DFT results

Crystal	Space group	System	Functional	Remark	Result	measured
monoclinic ordered Hf0.5Zr0.25Ti0.25S2	#10	sheet, 2L	PBE+D3(BJ)	-	electron affinity 5.59 eV	-
hexagonal WN	#187	-	DFT-PBE	-	volume 10.4 Å³/atom	volume 10.23 Å³/atom (diffraction)
monoclinic ordered NaGa0.5Al0.5O2	#12	neutral oxygen vacancy (next to 2 Al and 1 Ga), 32-atom simulation cell, with respect to the elemental phases	DFT-PBEsol	-	formation energy 6.03 eV	-
monoclinic As2Te3	#12	neutral tellurium vacancy (site 2 of 3), arsenic-rich, 30 atoms/cell	DFT (r2SCAN)	doubtful: it includes the strain energy of another functional's geometry	formation energy 0.88 eV	-
Zr2CSn MAX phase	P63/mmc	Sc substituting for Zr, 25% Sc	DFT (r2SCAN)	-	lattice constant a 3.378 Å; lattice constant c 14.69 Å; mean distance from the doped site to its 3 nearest neighbours 2.311 Å; change in volume per atom 0.294 %	-
berndtite (SnS2)	#164	sheet, 3L	DFT (LDA)	-	cleavage energy 0.22 J/m2	-
Rb2CdCl4	I4/mmm	(100) surface, 10.4 Å film	DFT-PBEsol	-	surface energy 0.15 J/m2	-
trigonal Cd2ZnS3(11-20) surface	#156	8.1 Å thick	DFT-PBE	-	surface energy 0.32 J/m2	-
cubic FePtNi6	#225	-	DFT-PBEsol	-	density of states within about 0.4 eV of the Fermi level 1.150 states/eV per atom; spin polarisation near the Fermi level -57.00 %; largest spin moment on one atom 2.975 μB	-
Fe3Ni	-	(111) film, about 8 Å thick, with Pt for the outermost Fe	DFT-PBE	-	density of states within about 0.2 eV of the Fermi level 0.799 states/eV per atom; spin polarisation near the Fermi level -50.73 %; largest spin moment on one atom 2.767 μB	-
Ga4Sb3P	P-43m	neutral Sb vacancy, 32-atom cell, from the pure elements	PET-OMAD-S (machine-learned potential)	-	formation energy 2.42 eV	-
rhombohedral BiSbS3	#160	sheet, 3L	PBE+D3(BJ)	-	mean distance to the nearest neighbour 2.735 Å; height between the outermost atoms 24.89 Å; mean spacing of the layers 9.163 Å	-
orthorhombic BP	#44	arsenic atom occupying a phosphorus lattice site, -1.2% biaxial strain in the (110) plane, 1/16 doping	DFT-PBEsol	-	computed widest gap near the Fermi level 0.882 eV; computed gap between filled and empty levels 0.882 eV	undoped BP (F-43m): band gap 2.0 eV (298 K)
alpha-quartz SiO2	#154	-	DFT (LDA)	-	computed widest gap near the Fermi level 5.498 eV; computed gap between filled and empty levels 5.498 eV	band gap 9.0 eV (quartz, approximate)
monoclinic ordered ZnS0.2Se0.4Te0.4	#8	-	DFT-PBE	doubtful	hole mass (harmonic mean over directions) 0.213 m_e	-
cubic AlAs(110) surface	-	6.0 Å thick	PBE+D3	-	electron affinity 4.98 eV	AlAs (F-43m): electron affinity 3.5 eV (300 K)
CoNi2Al3	P-3m1	neutral Ni-on-Al antisite (next to 2 Co and 6 Ni), 36-atom cell, from the pure elements	DFT (r2SCAN)	doubtful: it includes the strain energy of another functional's geometry	formation energy 0.31 eV	-
tetragonal ordered K0.5Na0.5MgF3	#123	-	DFT-PBE	-	computed widest gap near the Fermi level 6.688 eV; computed gap between filled and empty levels 6.688 eV	-
monoclinic ordered Cd0.5Zn0.5O(010) surface	#8	6.8 Å thick	hybrid DFT (HSE06)	-	ionization potential 6.79 eV	-
monoclinic YScN2	#12	carbon atom occupying a nitrogen lattice site (next to 3 Sc and 3 Y), 8.33% C doping	DFT-PBEsol	doubtful	net spin moment of the cell 0.100 μB; largest spin moment on one atom 0.054 μB	-
monoclinic ordered Mg0.25Zn0.125Cd0.625O	#6	-	DFT (r2SCAN)	-	formation energy -1.64 eV/atom	-
rhombohedral ordered In0.5Al0.5GaO3	#146	-	SevenNet-l3i5 (machine-learned potential)	-	bulk modulus 187 GPa	-
zinc-blende InAs	F-43m	Ge substituting for As, 1 in 16	DFT (LDA)	doubtful: it includes the strain energy of another functional's geometry	substitution energy 1.03 eV	-
cubic Ba2NaOsO6	#225	rubidium atom occupying a barium lattice site, 1 in every 8 substituted	DFT (r2SCAN)	-	largest spin moment on one atom 0.325 μB	-